DFT results

## tetragonal NbB2 (I41/amd)
LDA results
enthalpy of formation: -0.77 eV per atom
observed: NbB2 (P6/mmm): formation enthalpy = -181 kJ/mol, or -0.625 eV/atom (298 K, direct synthesis calorimetry)

## monoclinic Hg2In4O2SeS4Cl2 (Pm)
r²SCAN+rVV10 results
enthalpy of formation: -0.97 eV per atom

## orthorhombic CsKHgGe (Pnma)
r²SCAN+rVV10 results
enthalpy of formation: -0.25 eV per atom

## rhombohedral RbNdTe2 (R-3m)
r²SCAN+rVV10 results
enthalpy of formation: -1.67 eV per atom

## triclinic CuPtF6 (P-1)
r²SCAN+U results
enthalpy of formation: -1.68 eV per atom

## ScNbTe3 (P3m1)
r²SCAN+rVV10 results
enthalpy of formation: -0.83 eV per atom

## orthorhombic P2O (Cmce)
rev-vdW-DF2 results
enthalpy of formation: -0.48 eV per atom

## trigonal Mg2Ag3In (P-3m1)
r2SCAN results
enthalpy of formation: -0.18 eV per atom

## monoclinic Ca2Hf2TiSn3O14 (Cc)
r2SCAN results
enthalpy of formation: -2.88 eV per atom

## OsTc7N4 (R3m)
r2SCAN results
enthalpy of formation: -0.13 eV per atom

## LiGe (Imma)
r2SCAN results
enthalpy of formation: -0.21 eV per atom

## La6BiS7 (R3)
r2SCAN results
enthalpy of formation: -2.28 eV per atom